Simulation summary

We ran DFT-HSE06 on tetragonal Al2MgSiN4 in I-42m and found that its V/N is 10.5 Å³ per atom.
When Sb on Te's site in Te7O6F30 in R-3 is calculated with the study of a defect (r²SCAN+rVV10, against HSE06's band edges, with one trapped carrier's self-interaction removed), the formation energy of the defect with the Fermi level at mid-gap, under growth conditions that favour it is 1.07 eV.
When the (100) facet of monoclinic CsKCl2O8 in P2_1/m is calculated with DFT-r2SCAN (remark: perhaps lowered by a distortion), the surface energy γ is 0.14 J m-2.
We ran DFT-r2SCAN on tetragonal LaZn3Ga intermetallic in I4mm and found that its V/N is 19.4 Å³ per atom.
When a V_N× center in monoclinic scandium silver nitride (Sc3AgN) in C2/c (μ_N at the N-rich limit) is calculated with DFT-r2SCAN, the defect formation enthalpy ΔHf is 4.52 eV.
We ran DFT-r2SCAN on monoclinic magnesium rhenium carbide (Mg31ReC48) in Cm (remark: the magnetic order is undecided) and found that its site magnetic moment (max.) is 0.48 Bohr magnetons, its volume magnetization μ0M is 0.01 T and its energetic preference for ferromagnetism over the lowest-lying alternative ordering is 0.0 meV per magnetic atom.
We ran DFT-r2SCAN on Cu2BeSiSe4 in I-42m and found that its ion-clamped dielectric constant (r²SCAN) is 7.90.
When orthorhombic titanium tantalum nitride (TiTaN) in Cmmm is calculated with DFT-r2SCAN, the formation energy is -1.19 eV/atom.
We ran the study of adsorption in HSE06+D4 (starting from r²SCAN+rVV10's structures) on the (001) facet of monoclinic HfSe2Br2 in C2/m and found that its ΔE_ads of H (HSE06-D4) is 0.97 eV.
We ran r²SCAN+rVV10 on orthorhombic neodymium telluride (Nd2Te5) in Cmcm and found that its compression modulus is 48 GPa.
We ran DFT-r2SCAN on the (001) facet of monoclinic Nb5Se2S2 in C2/m and found that its r²SCAN ΔE_ads(H) is -0.17 eV, its r²SCAN ΔE_ads(Cl) is -1.70 eV and its difference in adsorption energies (H minus Cl) at the r²SCAN level is 1.53 eV.
We ran PBEsol against the same mixture relaxed again on tetragonal lanthanum ruthenium germanide (LaRuGe) in P4/nmm (compare: mixture) and found that its energy above the competing phase assemblage at the GGA-PBEsol level is -32 meV per atom.
When the (530) facet of orthorhombic BaAg3Zn2 intermetallic in Cmcm is calculated with r²SCAN+rVV10, the surface energy γ is 0.95 J m-2.
When Ni3GaGe2 in P6/mmm is calculated with DFT-r2SCAN, the V/N is 13.8 Å³ per atom.
We ran DFT-r2SCAN on AlIr2O6 in P321 (remark: the magnetic order is undecided) and found that its net spin moment is 0.18 μ_B/atom.
In experiments on Ru7B3 (P63mc), the volume is 11.37 Å³/atom (diffraction). When hexagonal ruthenium boride (Ru7B3) in P6_3mc is calculated with DFT (LDA), the V/N is 11.0 Å³ per atom.
When the (021) facet of orthorhombic scandium hafnium tantalum nitride (Sc3HfTa2N6) in Cmcm is calculated with DFT-r2SCAN, the surface energy γ is 2.35 J m-2.
When the (211) facet of orthorhombic ZrTiMo intermetallic in Imma is calculated with DFT-r2SCAN, the surface energy γ is 2.14 J m-2.
When the (100) facet of cubic thorium sulfide (ThS) in Fm-3m is calculated with DFT-r2SCAN, the surface energy γ is 0.95 J m-2.
When monoclinic lead cadmium oxide (Pb15CdO16) in Cm is calculated with HSE06+D3, the theoretical band gap Eg is 2.83 eV.
We ran DFT-r2SCAN on Mg2ZrIn3 in Cmmm and found that its lowest E_f (antisite pair) is 0.64 eV.
We ran r²SCAN+rVV10 on monoclinic niobium telluride (Nb2Te3) in C2/m and found that its theoretical band gap Eg is 0.00 eV.
We ran r²SCAN (on a learned potential's structures, which DFT didn't relax again where its forces were small, with any size correction from that potential's own relaxations) on monoclinic Ca2Ge3O8 in C2/m (ion: H, by: interstitial, directions: 1) and found that its Em (H_i, lowest-barrier path) is 0.82 eV.
We ran DFT-r2SCAN on monoclinic lanthanum iron gallium oxide (La2FeGaO6) in P2_1/c and found that its site magnetic moment (max.) is 3.82 Bohr magnetons and its energetic preference for ferromagnetism over the lowest-lying alternative ordering is -227 meV per magnetic atom.